Computed values

- Sn3S5Se [P31m, trigonal], (0001) plane strained biaxially by -1.5%: HSE06+D3(BJ) computed smallest direct gap 2.408 eV, energy difference ΔE with respect to the unstrained lattice 5.354 meV/atom, average in-plane normal stress (+ tensile, − compressive) -2.628 GPa
- GaAlO3 [P21/m, monoclinic], constrained to the ScAlO3 lattice: r²SCANh computed smallest direct gap 4.262 eV; vs observed: GaAlO3 (alloy, R-3c): band gap = 6.45 eV (film, XPS energy-loss onset)